First-principles data

[AM05] half-Heusler PdMnSb, non-spin-polarized (remark: doubtful): average DOS within approximately ±0.4 eV of the Fermi level = 2.492 states/eV per atom
[LAK] RuHfCa2O6 [C2/m, #12] (remark: doubtful: it includes the strain energy of another functional's geometry): ΔEf = -2.94 eV atom⁻¹
[HSE03] LuLaO3 [P3m1, #156]: calculated direct band gap = 5.799 eV [experiment: LuLaO3 (Pnma): optical gap 5.6 eV (at an unstated temperature, on a single crystal)]
[GGA-PBEsol] Li5SbO [F-43m, #216]: harmonic mean of the directional hole effective masses = 0.261 m_e
[DFT-LDA] Ba2YInSe5 [Cmc21], -1% biaxial strain in the (001) plane: conduction-band effective mass = 0.20 m_e
[AM05] NiIn2 [Fm-3m]: elastic modulus C44 = 33.54 GPa, Voigt-Reuss-Hill Poisson ratio ν_VRH = 0.315, longitudinal sound velocity vl (polycrystalline) = 4.118 km/s, S-wave velocity of the polycrystalline material = 2.138 km/s, Debye temperature derived from elastic moduli = 265.9 K
[WC] Pd4BC [I422, #97], keeping the Ni4BC lattice: average DOS within approximately ±0.2 eV of the Fermi level = 0.294 states/eV per atom
[PBE+D3(BJ)] MoTiS4 [P2/m, #10]: mean distance between the titanium site and the 6 closest atoms = 2.402 Å
[GGA-PBEsol] VTaS5 [I4mm, #107]: volume per atom = 30.9 A^3/atom
[GGA-PBEsol] Pr3BePSe4 [P-43m, #215], under 2 GPa: net magnetic moment μ = 0.67 Bohr magnetons per atom
[GGA-PBEsol] Ni2MnCo2Fe5 [P4/mmm, #123]: average DOS within approximately ±0.2 eV of the Fermi level = 1.233 states/eV per atom, spin polarization ratio near the Fermi energy = -43.31 %, maximum site-projected spin moment = 2.682 μB
[SevenNet-0 (machine-learned potential)] SnMoS4 [Cmmm, #65], under 1 GPa: volume per atom = 21.9 A^3/atom